DFT results

Within r2SCAN+D3(BJ)+SOC, tetragonal BeZnGe2N4 (space group I-4, #82) is found to have a volume of 10 Å^3/atom.
Within MS-B86bl, tetragonal ordered Zr2Ge0.5Si0.5 (space group I422, #97) (under biaxial strain of -1.5% in the (100) plane) is found to have a mean density of states in a window of roughly ±0.2 eV centred on EF of 0.465 states/eV per atom, an energy relative to the unstrained structure of 7.503 meV/atom and a mean in-plane normal stress in the tension-positive convention of -4.067 GPa.
Within PBEsol, tetragonal Hf2SnAs3 (space group P-4m2, #115) is found to have an E_f of -0.6 eV atom⁻¹.
tetragonal Zr2CuZn (space group P4/mmm, #123) (constrained to the Zr2AuZn lattice) was studied in r2SCAN, where its mean nearest-neighbour (NN) spacing equals 2.924 angstrom and its avg. NN distance at the Cu site (12 neighbors) equals 2.981 angstrom.
rhombohedral ordered SnSe0.2Te0.8 (space group R-3m, #166) was studied in PBEsol, where its lowest zone-center optical phonon frequency (negative if imaginary) equals 29.80 1/cm.
Within BLYP, InAsO4 (space group Cmmm) (remark: doubtful: the gap is so narrow that the bands may be inverted) is found to have a harmonic mean of the directional hole effective masses of 1.543 m0.
orthorhombic ordered In0.6Ga0.4P0.6As0.4 (space group Imm2, #44) (under biaxial strain of +1% in the (001) plane) was studied in r2SCAN+D4, where its energy relative to the unstrained structure equals 1.545 meV/atom and its mean in-plane normal stress in the tension-positive convention equals 1.009 GPa.
Within r2SCAN, PbB2GeO6 (space group R-3) is found to have a volume of 11 Å^3/atom.
tetragonal CaCo2SiSb (space group I4mm, #107) was studied in r2SCAN+rVV10, where its E_f equals -0.4 eV atom⁻¹.
Within r2SCAN, orthorhombic ordered Sn0.25Si0.25Ge0.5 (space group Fmm2, #42) (under biaxial strain of +3% in the (010) plane) is found to have a lattice parameter along the a axis of 4.256 angstrom, a unit-cell edge length b of 9.657 angstrom, a c lattice constant of 10.60 angstrom, a ρ_calc of 4.455 g cm⁻³, a mean nearest-neighbour (NN) spacing of 2.489 angstrom and a d_min(Si–first shell) of 2.447 angstrom.
rhombohedral ordered In0.8Ga0.2As0.8Sb0.2 (space group R3m, #160) was studied in r2SCAN+D4, where its computed electronic band gap equals 0.0 eV.
Within SevenNet-l3i5 (machine-learned potential), MoZnAl2 (space group I4/mmm) is found to have an elastic stiffness coefficient c11 of 139.3 GPa, an elastic stiffness coefficient c12 of 148.0 GPa, an elastic stiffness coefficient c13 of 74.01 GPa, an elastic stiffness coefficient c33 of 192.4 GPa and an elastic stiffness coefficient c44 of 53.35 GPa.
monoclinic ordered Hf0.5Ti0.5Te2 (space group P2/m, #10) was studied in LDA (remark: doubtful: it includes the strain energy of another functional's geometry), where its E_f equals -0.7 eV atom⁻¹.
NaLiCdO2 (space group C2/m) was studied in PBEsol (remark: doubtful), where its average high-frequency dielectric constant equals 4.260 and its static refractive index n(0) averaged over directions equals 2.064.
Within rVV10, monoclinic zinc gallium sulfide (space group C2/m, #12) (constrained to the NiGa2S4 lattice) is found to have a max. Γ phonon freq. (computed cell) of 445.2 1/cm.
chalcopyrite magnesium silicon diphosphide was studied in PET-OMAD-S (machine-learned potential), where its shear modulus (VRH average) equals 30.97 GPa, its E_VRH equals 81.53 GPa, its elastic stiffness coefficient c11 equals 117.9 GPa, its elastic stiffness coefficient c12 equals 56.28 GPa, its elastic stiffness coefficient c13 equals 63.88 GPa and its elastic stiffness coefficient c33 equals 77.24 GPa.
Within HSEsol, triclinic selenium monosulfide (space group P1, #1) is found to have a computed lowest direct bandgap of 2.963 eV.
trigonal NbPd2P2 (space group P-3m1, #164) was studied in PET-OMat-S (machine-learned potential), where its lowest zone-center optical phonon frequency (negative if imaginary) equals 114.2 1/cm.
Within r2SCAN+rVV10, V6CuAu (space group Pm-3) (remark: doubtful) is found to have a mean density of states in a window of roughly ±0.2 eV centred on EF of 1.242 states/eV per atom.
tetragonal Nb4Rh4Ga2BiSb (space group I-4, #82) was studied in r2SCAN, where its volume equals 19 Å^3/atom.
trigonal Fe7Al2 (space group P-3m1, #164) (P = 6 GPa) was studied in rev-vdW-DF2, where its mean density of states in a window of roughly ±0.2 eV centred on EF equals 0.882 states/eV per atom, its spin polarization near the Fermi level equals -19.16 % and its maximum spin magnetic moment on a single atom equals 2.288 μ_B.
Within PBEsol, tetragonal ordered Sr0.5Ca0.5RuGe (space group P4mm, #99) is found to have a B0 of 57 GPa.
Within HSE06+D3(BJ), trigonal ordered WS1.5Te0.5 (space group P3m1, #156) is found to have a computed lowest direct bandgap of 1.373 eV.
Within GAM, wurtzite AlAs (space group P63mc) (at 1 GPa) is found to have a volume of 24 Å^3/atom. Experimentally, AlAs (F-43m) at ambient pressure has a volume of 22.67 Å³/atom (diffraction).
Within HISS, Ca2LaBiO6 (space group R-3) is found to have a B0 of 125 GPa.
tetragonal Ca3MgCu2 (space group P4/mmm, #123) (under biaxial strain of +0.5% in the (100) plane) was studied in PET-OMat-S (machine-learned potential), where its volume equals 25 Å^3/atom.
triclinic InBiTa2O8 (space group P-1, #2) was studied in RS-DDH+SOC, where its computed lowest direct bandgap equals 4.667 eV.
Ga2AlSb3 (space group I-4m2) was studied in AM05, where its volume equals 29 Å^3/atom.
Tl3NbO4 (space group Imm2) (at 2 GPa) was studied in PBEsol, where its lowest zone-center optical phonon frequency (negative if imaginary) equals 32.41 1/cm, its average high-frequency dielectric constant equals 5.840 and its static refractive index n(0) averaged over directions equals 2.417.
Within r2SCAN, Zr2PdSb3 (space group P-4m2) (+1.5% biaxial strain in the (001) plane) is found to have a mean density of states in a window of roughly ±0.2 eV centred on EF of 0.482 states/eV per atom, an energy relative to the unstrained structure of 5.505 meV/atom and a mean in-plane normal stress in the tension-positive convention of 2.588 GPa.
Within r2SCAN, rhombohedral RbInO2 (space group R-3m, #166) (+3% strain applied along the [0001] axis) is found to have a volume of 16 Å^3/atom.
rhombohedral Ta4Mo (space group R-3m, #166) (+0.75% strain applied along the [11-20] axis) was studied in HSE06, where its mean density of states in a window of roughly ±0.2 eV centred on EF equals 0.841 states/eV per atom, its energy relative to the unstrained structure equals 0.520 meV/atom and its uniaxial stress (tension positive) equals 1.365 GPa.